Simulation summary

formula, symmetry, system, functional, remark, result, measured
ordered In0.25Al0.75Sb, Amm2, -, PBE, -, hole effective mass (harmonic mean over directions) 0.110 m_e, -
C2 Cr1 Ti1, P4/mmm, -, LDA, not the ground state, "near-Fermi-level density of states (DOS, window half-width ≈ 0.2 eV) 0.618 states/eV per atom; average Fermi velocity 3.644 10⁵ m/s; maximum local spin moment 0.000 Bohr magnetons", -
orthorhombic LaTaO4, -, +1.2% biaxial strain in the (001) plane, WC, -, volume 13.6 Å3/atom, unstrained LaTaO4 (Cmc21): volume = 13.61 Å³/atom (diffraction)
Cd3MgSn2O8, Pm, "+2% biaxial strain in the (100) plane, other dimensions held", PBEsol, -, ⟨dNN⟩ 2.130 Å; minimum distance from Cd to its nearest neighbors 2.230 Å; maximum first-shell bond length around cadmium 2.618 Å, -
Pd, Fm-3m, -, MACE-MPA-0 (machine-learned potential), -, volume 15.5 Å3/atom, volume = 14.75 Å³/atom (diffraction)
spinel MgTi2O4, -, +2% biaxial strain in the (001) plane, PBEsol, doubtful, strain energy 4.935 meV/atom; mean in-plane stress σ∥ (positive = tensile) 3.729 GPa, -
Ga2Al2PAs3, Cm, -, PBE+D3(BJ), -, formation energy per atom -0.40 eV atom⁻¹, -
I2 O2 Sr1 Zr1, P4mm, -, SevenNet-0+D3(BJ) (machine-learned potential), -, bulk modulus K 38 GPa, -
ZrSnS3Se, P3m1, -0.75% uniaxial strain along [1-100], PET-OMat-S+D3(BJ) (machine-learned potential), -, strain energy 0.470 meV/atom; σ_uniaxial (tensile > 0) -0.876 GPa, -
Cd1 Y1, Pm-3m, -, PET-OMat-S (machine-learned potential), -, volume 26.4 Å3/atom, volume = 25.72 Å³/atom (diffraction)
CsRbPt3S4, Cmcm, -, MACE-MPA-0+D3(BJ) (machine-learned potential), -, modulus of rigidity (Hill average) 11.19 GPa; Young's modulus (Voigt–Reuss–Hill average) 30.59 GPa; highest Γ-point phonon frequency of the simulation cell 363.9 cm-1; relative energy E_rel (reference: Fmm2 ordering) 0.084 meV/atom; isotropic Poisson ratio (VRH) 0.366; longitudinal sound velocity vl (polycrystalline) 2.733 km/s, -
Ag1 N1 O3, R-3c, -, HSE03, -, theoretical Eg 0.00 eV, -